Na2Gd2MgSi4O12F2 (P21/c): theory against experiment

Volume
- calculated, r²SCAN: 12.09 Å³/atom
- expt.: 12.16 Å³/atom (diffraction)